Simulation summary

* Co4GaGe3 (No. 146), (01-12) face: DFT-r2SCAN surface energy 1.4 J/m2
* Zr3NbNi2 (No. 227), (311) face, spin polarisation off: DFT-r2SCAN surface energy 2.1 J/m2
* Cu12Fe17OsO40 (No. 12): DFT-r2SCAN formation energy -1.3 eV atom⁻¹
* Ta3Sn (Pm-3n): DFT-r2SCAN shear modulus G 38 GPa, Young's modulus 106 GPa
* Y2WN4 (No. 227): DFT-r2SCAN formation energy -1.3 eV atom⁻¹
* Ca5Fe6O14 (No. 148): DFT-r2SCAN volume per atom 14 Å3/atom
* TiO2 (No. 162): DFT-r2SCAN volume per atom 10 Å3/atom; vs measured: TiO2 (P42/mnm): volume = 10.39 Å³/atom (300 K, diffraction)
* Hf3V2C2 (No. 139), double counting: fixed, bands: pbesol, kelvin: 600: PBEsol+DMFT at 600 K with a fixed double counting, paramagnetic DMFT gap in the paramagnetic phase 0.0 eV, DMFT quasiparticle mass enhancement m*/m_b 1.59, electronic specific heat coefficient γ per formula unit from dynamical mean-field theory 31.4 mJ/(mol K²), largest screened local moment along one axis from paramagnetic DMFT 0.85 μB, largest equal-time local moment ⟨m_z²⟩^(1/2) from dynamical mean-field theory (DMFT) 2.07 μB
* Ba2Mg3O5 (No. 63): PET-MAD, harmonic, on a structure that the potential relaxed and DFT didn't MLIP-predicted lowest ω_opt(Γ) (< 0 if imaginary) -43 cm^-1, ML-potential frequency of the top Gamma-point phonon excluding the LO shift 651 cm^-1, phonon ω_min over cell-doubling q (ML potential, < 0 if imaginary) -48 cm^-1, frequency of the most unstable phonon mode with a machine-learned interatomic potential (negative, or 0 if all modes are stable) -48 cm^-1, maximum phonon frequency (machine-learning potential) 663 cm^-1
* GaNbWS5 (No. 1): r2SCAN+rVV10 max. atomic moment 1.03 μB, E(lowest non-FM order) − E(FM) -2 meV per magnetic atom
* CaRuSb2Te6 (Pm): DFT-r2SCAN calculated energy band gap 0.0 eV
* YZn2MoO6 (P42/n): DFT-r2SCAN calculated density 6.17 g/cm3, energy above the lowest-energy combination of other phases 104 meV/atom, atomisation energy per atom 5.29 eV atom⁻¹
* CaHg2F6 (No. 162): DFT-r2SCAN calculated density 6.46 g/cm3, energy above the lowest-energy combination of other phases 83 meV/atom, atomisation energy per atom 3.33 eV atom⁻¹
* Mn2FeBe (Imm2), (100) surface: DFT-r2SCAN surface energy 1.9 J/m2
* Nb2Mn3Be (No. 194), (0001) face: DFT-r2SCAN surface energy 2.8 J/m2
* Cu2As2O7 (No. 43): r2SCAN+U+rVV10 volume per atom 12 Å3/atom; vs measured: Cu2As2O7 (C2/c): volume = 12.40 Å³/atom (293 K, diffraction)
* Mo3GaC2 (No. 187): DFT-r2SCAN calculated density 8.73 g/cm3, energy above the lowest-energy combination of other phases 76 meV/atom, atomisation energy per atom 5.92 eV atom⁻¹, total DOS at the Fermi energy 0.46 per eV per atom
* Al4As2Se3 (No. 132): r2SCAN+rVV10 volume per atom 24 Å3/atom
* Mn2Cu3Ga (No. 166), (12-32) face: DFT-r2SCAN workfunction 4.3 eV
* CaCoCH (P42/mmc): DFT-r2SCAN max. atomic moment 0.82 μB, magnetization 0.00 T, Fermi-level spin polarization magnitude 0.00 %, E(lowest non-FM order) − E(FM) -23 meV per magnetic atom
* NiZnP2 (No. 164): DFT-HSE06 Heyd–Scuseria–Ernzerhof (HSE06) bulk modulus B 118 GPa, elastic shear modulus μ at the HSE06 level 36 GPa, Young's modulus E from the HSE06 hybrid functional 99 GPa
* calcite-type VBO3 (No. 167), gap: own, wavelength: 589, thickness: 500: r2SCAN+U with independent particles and r2SCAN+U's gap polarization anisotropy of the absorption onset 0.17 eV, optical absorption coefficient α at 589 nm 14.11 per μm, theoretical maximum solar cell efficiency for a film 500 nm thick 16.7 %, ion-clamped dielectric constant within the independent-particle approximation (IPA) 4.66
* Sr4ZnFeN4 (No. 12): DFT-r2SCAN net spin moment 0.0 μB/atom
* CrP (Pnma): DFT-r2SCAN bulk modulus B 87 GPa
* Li2Y2Sn2Mo9O24 (R3m): r2SCAN+rVV10 calculated density 5.72 g/cm3, energy above the lowest-energy combination of other phases 18 meV/atom, atomisation energy per atom 5.97 eV atom⁻¹
* ZnSc2O4 spinel: DFT-r2SCAN calculated energy band gap 3.7 eV
* MoFeGe (No. 216): r2SCAN+rVV10 bulk modulus B 224 GPa
* SrGa4O7 (No. 176): r2SCANh calculated E_g^dir 4.73 eV, calculated density 5.38 g/cm3
* half-Heusler VNiSb, (110) face: r2SCAN+rVV10 workfunction 4.5 eV
* Ir2Si3 (No. 29): DFT-r2SCAN formation energy -0.5 eV atom⁻¹
* FeSiAsTe (P1): DFT-r2SCAN formation energy 0.1 eV atom⁻¹
* CuZn2O3 (P2/m): DFT-r2SCAN formation energy -1.2 eV atom⁻¹